crystal & space group & system & functional & remark & result & lab value \\
\hline
Ge2MoCrTe6 & R3 & sheet, 1 layer & PBE+D3(BJ) & - & largest spin moment on one atom 2.874 μB & - \\
W₂MoReSe₄S₄ & - & 2D sheet & PBE & - & largest spin moment on one atom 0.313 μB & - \\
MnS & R-3m & - & r²SCAN & - & largest spin moment on one atom 4.268 μB & MnS (α, Fm-3m): ordered moment = 5 μB (for Mn, low temperature, neutron diffraction) \\
MnAlO₃ & P-1 & - & PBE & - & largest spin moment on one atom 3.039 μB & - \\
(100) TiVO₄ surface & P-42₁m & slab thickness = 9.1 Å & vdW-DF-cx & - & largest spin moment on one atom 1.317 μB & - \\
Sr₂MnO₄ & - & slab model of the (001) surface, approximately 12 Å thick & PBE & not the ground state & largest spin moment on one atom 2.618 μB & - \\
CoNiF4 & Cmmm & (010) surface, 10.0 Å film & PBE & - & largest spin moment on one atom 2.723 μB; density of states within about 0.2 eV of the Fermi level 0.599 states/eV per atom; spin polarisation near the Fermi level -100 % & - \\
LiLa₂RuO₆ & P2₁/c & - & r²SCAN+D3(BJ)-ATM & not the ground state & largest spin moment on one atom 1.581 μB & ordered moment = 2.2 μB (for Ru, give or take 0.2, by neutron diffraction) \\